First-principles data

formula & symmetry & system & method & remark & result & measured \\
\hline
LaSbTe & P4/nmm & (100) surface, 11.1 Å film & DFT (PBEsol) & doubtful: it includes the strain energy of another functional's geometry & surface energy 0.91 J/m² & - \\
NaI & Fm-3m & (110) surface, 4.5 Å film & HSEsol & - & ionization potential 6.55 eV & NaI (Fm-3m): ionisation energy 7.3 eV (photoemission threshold) \\
AlB2-type YB2 & P6/mmm & under -1% of biaxial strain in the (0001) plane & DFT (LDA) & - & density of states within about 0.4 eV of the Fermi level 0.364 states/eV per atom & - \\
(001)-oriented manganese disulfide surface & Pa-3 & 10.9 Å thick film & MACE-MPA-0 (machine-learned potential) & - & surface energy 0.77 J/m² & - \\
AlGaNP & R3m & substitutional silicon impurity at the phosphorus site (Si(P)), 1 out of 7 & r2SCAN+D3(BJ) & - & substitution energy 2.74 eV & - \\
elemental silver & R-3m & - & EAM (force field) & - & volume 17.2 Å³ per atom & Ag (Fm-3m): volume 16.87 Å³/atom (diffraction) \\
PtNiCu6 & P4/mmm & Ga substituting for Ni, 1 in 4 & DFT (PBE) & - & substitution energy -0.77 eV & - \\
(100)-oriented AgIn surface & C2/m & 14.4 Å thick film & DFT (PBE) & - & work function 4.00 eV & - \\